Simulation summary

PET-MAD, Reuss's bound at 300 K, on a structure that the potential relaxed and DFT didn't predicts that hcp Mg (space group P63/mmc) has a compression modulus of 36 GPa. Experimentally, it has a bulk modulus of 35.4 GPa (300 K).
vdW-DF2 gives CoSb$_{3}$ skutterudite a cell parameter a of 9.467 Å. In experiments on it, a = 9.039 Å (skutterudite, 298 K).
r2SCAN0 predicts that NdVO4 (space group I41/amd) (remark: the highest of several in any direction) has an ω$_{LO}$(Γ) of 1000 1/cm.
vdW-DF2 gives beta-pyrochlore CsOs$_{2}$O$_{6}$ a local spin moment on Os of 0.00 Bohr magnetons.
HSE gives perovskite BaZrS3 (space group Pnma) (remark: of the electrons alone, at long wavelengths) a refractive index n of 2.75 and a refractive index anisotropy (Δn) of 0.0218.
B3LYP gives ceria (CeO$_{2}$) (geometry: r2SCAN) a calculated band gap of 3.77 eV. When it is measured, the band gap is 3.2 eV (cubic).
PET-OMAD, harmonic, on a structure that the potential relaxed and DFT didn't gives rock-salt NaF (space group Fm$\bar{3}$m) (remark: without LO-TO splitting) a highest optical phonon frequency at Γ of 237 1/cm. In the lab, it shows a highest zone-centre phonon of 250.5 cm⁻¹.
optB86b-vdW predicts that O3-lithium cobalt oxide has a formation energy of -1.66 eV per atom. As measured, it has a formation enthalpy of -679.6 kJ/mol (powder, 300 K).
r²SCAN predicts that rhombohedral LaAlO$_{3}$ has a mean atomic volume of 10.9 Å3/atom. In experiments on it, the volume is 11.05 Å³/atom (diffraction).
GGA-PBE predicts that alpha-LiFePO$_{4}$ has a local spin moment on Fe of 3.30 Bohr magnetons. Measurements on it find an ordered moment of 3.93 μB (olivine, single crystal, for Fe, 10 K, single-crystal neutron diffraction).
r2SCAN0 gives α-Ti (space group P6$_{3}$/mmc) a polycrystalline shear modulus G of 87.1 GPa, a Young's modulus (isotropic average) of 215 GPa, an aggregate Poisson's ratio of 0.232, a C$_{11}$ of 246 GPa, a C$_{12}$ of 81.2 GPa and a C$_{13}$ of 68.3 GPa. Measurements on Ti (P63/mmc) find a shear modulus of 44.8 GPa (99.0% Ti), a Young's modulus of 116 GPa (ultrasonic pulse-echo), a Poisson's ratio of 0.321 (isotropic), a C11 of 160 GPa (α (hcp), single crystal, 298 K), a C12 of 92 GPa (hcp alpha, single crystal, ultrasonic) and a C13 of 69 GPa (hcp alpha, single crystal, ultrasonic).
r2SCANh predicts that BaTi$_{5}$O$_{11}$ (space group P2$_{1}$/c) has a calculated band gap of 4.04 eV.